PET-OMat-S+D3(BJ) (machine-learned potential) predicts that BiSbTe3 (space group Cm) (Cm site ordering, fraction of unlike pairs = 56%) has a relative energy taking the Cm atomic ordering with 41% unlike-species pairs as zero of 0.937 meV atom⁻¹.
r2SCAN0 predicts that Ba2ZrTiO6 (space group Fm-3m) has a theoretical smallest direct gap of 5.006 eV.
PBEsol predicts that Na2Si2Se5 (space group Cmcm) has a d_max from Na to its first coordination shell of 3.143 Å.
Experiment gives unstrained Ag3AsS3 (R3c) an optical gap of 2.01 eV (with the transitions taken as indirect, at an unstated temperature, from a Tauc plot). PBEsol predicts that Ag3AsS3 (space group R3c) (-1.5% uniaxial strain along [0001]) has a theoretical bandgap energy of 0.84 eV.
r²SCAN predicts that La2NiSiS6 (space group P4/mmm) (P = 5 GPa) has an electronic density of states near the Fermi level (within about 0.2 eV) of 0.231 states/eV per atom.
SevenNet-0 (machine-learned potential) predicts that Ti5Cr2N7 (space group C2/m) (C2/m order with 48% unlike pairs) has a formation enthalpy of -1.39 eV atom⁻¹.
In the lab, unstrained In2S3 (R-3c) shows a volume of 21.83 Å³/atom (diffraction). LDA gives In2S3 (space group R-3m) (-1.5% biaxial strain in the (0001) plane) an atomic volume of 20.9 Å3/atom.
PBE+SOC gives TiRhPdSn (space group F-43m) (P = 15 GPa) an electronic density of states near the Fermi level (within about 0.2 eV) of 0.824 states/eV per atom and a Fermi velocity averaged over the Fermi surface of 2.534 10⁵ m/s.